WC run on SnGe4Si [I-4m2], (100) surface, 4.1 Å film, hydrogen-capped finished: CBM depth below vacuum = 3.09 eV
HSE06 run on Sr8TeSe3H8 [C2/m] finished: volume per atom = 20.9 Å3/atom
PBEsol run on tetragonal Ag₄Sc₅Zn [P4/mmm, tetragonal] finished: volume per atom = 19.1 Å3/atom
LDA+U run on ilmenite NiTiO3 [R-3], Se substituting for Ti, 1 in 8 (remark: not the ground state) finished: net spin magnetic moment per cell = 16 μB, largest atomic spin magnetic moment = 1.721 μB
BLYP run on tetragonal Mg₂SiSnSr [I4mm, tetragonal] finished: average DOS within approximately ±0.2 eV of the Fermi level = 0.311 states/eV per atom
r2SCAN run on tetragonal Ba₂O₅V₂ [P4/mmm, tetragonal], neutral vacancy on the vanadium sublattice (v_V), 36-atom cell finished: average DOS within approximately ±0.4 eV of the Fermi level = 0.283 states/eV per atom, spin polarization ratio near the Fermi energy = 80.32 %, net spin magnetic moment per cell = 10.79 μB
optB86b-vdW run on BaGaSbF [P4/nmm], (101) surface, 8.3 Å film (remark: doubtful: it includes the strain energy of another functional's geometry) finished: specific surface energy = 0.47 J/m^2
PET-MAD-S 1.6 (machine-learned potential) run on tetragonal Li₂RaS₄Si [I4̄2m, tetragonal] (remark: without LO-TO splitting) finished: highest phonon wavenumber at q = 0 (without LO–TO splitting) = 496 1/cm
MS-B86bl run on orthorhombic Ga₄IrLa₂Pt₃ [C222, orthorhombic], Zn incorporated on the Ga sublattice (Zn_Ga) (site 2 of 3), 1 in 12 (remark: doubtful: it includes the strain energy of another functional's geometry) finished: energy of substitution = 0.59 eV
r2SCAN run on tetragonal Al₂InTi₃ [P4/mmm, tetragonal] finished: volume per atom = 17.0 Å3/atom
SevenNet-l3i5 (machine-learned potential) run on orthorhombic MgS₃Zn₂(010) surface [Imm2, orthorhombic], 5.8 Å film finished: specific surface energy = 0.45 J/m^2
r2SCAN run on ZrO2 [C2/m] finished: theoretical minimum vertical band gap = 4.995 eV; vs experiment: ZrO2 (monoclinic, P21/c): smallest direct gap = 5.3 eV (electron energy loss spectroscopy)